## B2 RuAl, +1.2% biaxial strain in the (001) plane
MACE-MPA-0 (machine-learned potential) results
remark: without LO-TO splitting
highest Γ-point phonon frequency: 276 cm⁻¹

## cubic SrTiO3 (Pm-3m)
PBEsol results
remark: without LO-TO splitting
highest Γ-point phonon frequency: 533 cm⁻¹
experimental value: highest zone-centre phonon = 546 cm⁻¹ (cubic perovskite, earlier experimental reports)

## MgPbZn4S6 (R3m)
PET-OMat-S (machine-learned potential) results
remark: without LO-TO splitting
highest Γ-point phonon frequency: 367 cm⁻¹

## NaBiZr2O6 (R3), -1% biaxial strain in the (10-10) plane
r²SCAN results
remark: without LO-TO splitting
highest Γ-point phonon frequency: 782 cm⁻¹

## hexagonal-diamond Ge (P63/mmc), +0.8% uniaxial strain along [11-20]
r²SCAN results
remark: without LO-TO splitting
highest Γ-point phonon frequency: 298 cm⁻¹
experimental value: unstrained Ge (4-layer polytype, P63/mmc): highest zone-centre phonon = 299 cm⁻¹ (powder, Raman)

## trigonal BaSi2 (P-3m1)
PBEsol results
remark: without LO-TO splitting
highest Γ-point phonon frequency: 414 cm⁻¹
experimental value: BaSi2 (orthorhombic, Pnma): highest zone-centre phonon = 486 cm⁻¹ (film, Raman microscopy)

## CsNaI2 (P-3m1), on the lattice of CsInI2
PBE results
remark: without LO-TO splitting
highest Γ-point phonon frequency: 119 cm⁻¹

## Sn2BiNbO6 (P4/mmm)
MACE-MPA-0 (machine-learned potential) results
remark: without LO-TO splitting
highest Γ-point phonon frequency: 725 cm⁻¹

## ordered In0.5Sc0.5N (Cm), on the lattice of InGaN2
PBEsol results
remark: without LO-TO splitting
highest Γ-point phonon frequency: 709 cm⁻¹

## LiBiH6 (R-3)
PET-MAD-S 1.6 (machine-learned potential) results
remark: without LO-TO splitting
highest Γ-point phonon frequency: 1355 cm⁻¹

## ordered Zn2Sn0.5Si0.5O4 (I-4)
rigid-ion Morse (force field) results
remark: without LO-TO splitting
highest Γ-point phonon frequency: 846 cm⁻¹

## WMoO6 (P4mm), -1.5% biaxial strain in the (001) plane, other dimensions held
PBE results
remark: without LO-TO splitting
highest Γ-point phonon frequency: 1039 cm⁻¹

## t-Te, +1.6% biaxial strain in the (0001) plane
PBEsol+D3(BJ) results
remark: without LO-TO splitting
highest Γ-point phonon frequency: 129 cm⁻¹
experimental value: unstrained Te (trigonal, P3121): highest zone-centre phonon = 140 cm⁻¹ (300 K, Raman scattering)

## CaZn5O6 (R3)
SevenNet-0 (machine-learned potential) results
remark: without LO-TO splitting
highest Γ-point phonon frequency: 546 cm⁻¹

## FeSbAs (Pmn21), +1% biaxial strain in the (001) plane
LDA results
remark: without LO-TO splitting
highest Γ-point phonon frequency: 312 cm⁻¹

## RuNiAl2 (P4/mmm)
PBEsol results
remark: without LO-TO splitting
highest Γ-point phonon frequency: 387 cm⁻¹

## Mg2CdZnO4 (Pm), +0.8% biaxial strain in the (001) plane
PBEsol results
remark: without LO-TO splitting
highest Γ-point phonon frequency: 574 cm⁻¹

## MoSeTe, 2D sheet, +2.4% biaxial strain in its plane
PBEsol results
remark: without LO-TO splitting
highest Γ-point phonon frequency: 320 cm⁻¹

## K2TaBiO6 (Fm-3m)
MACE-MPA-0 (machine-learned potential) results
remark: without LO-TO splitting
highest Γ-point phonon frequency: 753 cm⁻¹

## tetragonal PbTiO3, +3% uniaxial strain along [100]
PET-OMAD-S (machine-learned potential) results
remark: doubtful: the cells may differ in a second way, such as a distortion that only some of them made, so their differences needn't come from the stated change; without LO-TO splitting
highest Γ-point phonon frequency: 572 cm⁻¹
experimental value: unstrained PbTiO3 (tetragonal perovskite, P4mm): highest zone-centre phonon = 626.8 cm⁻¹ (ceramic, 300 K, unpolarised Raman)

## Pb2Ir2O5 (P4/mmm)
MACE-MPA-0 (machine-learned potential) results
remark: without LO-TO splitting
highest Γ-point phonon frequency: 688 cm⁻¹

## CoCl2, sheet, +1% uniaxial strain in its plane, at right angles to a shortest lattice vector
PBE results
remark: without LO-TO splitting
highest Γ-point phonon frequency: 243 cm⁻¹

## ordered W0.5Mo0.5S2, 2D sheet
Stillinger-Weber (force field) results
remark: without LO-TO splitting
highest Γ-point phonon frequency: 498 cm⁻¹

## ordered Ta0.5Nb0.5N (P-6m2)
PBEsol results
remark: without LO-TO splitting
highest Γ-point phonon frequency: 664 cm⁻¹